Simulation summary

In<sub>2</sub>Ti<sub>2</sub>O<sub>7</sub> [Fd-3m] / r2SCANh / volume: 11 Å³ per atom
Pd<sub>5</sub>Cd<sub>3</sub> [I4/mmm] / r2SCAN+rVV10 / volume: 16 Å³ per atom
Nb2Si [I4/mcm] / r2SCAN meta-GGA / volume: 16 Å³ per atom
NbNi<sub>5</sub>Cu<sub>2</sub> [I4/mmm] / r2SCAN meta-GGA / volume: 11 Å³ per atom
Pb<sub>4</sub>SnTe<sub>5</sub> [R-3m] / r2SCAN+rVV10 / volume: 34 Å³ per atom
Ti6C5 [C2/m] / r2SCAN meta-GGA / volume: 11 Å³ per atom
Ca<sub>3</sub>VN<sub>3</sub> [Cmcm] / r2SCAN meta-GGA / volume: 16 Å³ per atom [experimental value: volume = 16.02 Å³/atom (diffraction)]
Dy<sub>2</sub>MgSi<sub>2</sub> [P4/mbm] / r2SCAN meta-GGA / volume: 22 Å³ per atom [experimental value: volume = 21.36 Å³/atom (diffraction)]
CsCuHfSe<sub>3</sub> [Cmcm] / r2SCAN meta-GGA / volume: 27 Å³ per atom
PbPt2Te3 [P-3m1] / rev-vdW-DF2 / volume: 26 Å³ per atom
Li<sub>2</sub>SnSe<sub>3</sub> [Cmc2<sub>1</sub>] / r2SCAN+rVV10 / volume: 25 Å³ per atom [experimental value: Li2SnSe3 (Cc): volume = 25.08 Å³/atom (173 K, diffraction)]
Ho<sub>6</sub>HgSe<sub>4</sub> [Cmcm] / r2SCAN+rVV10 / volume: 25 Å³ per atom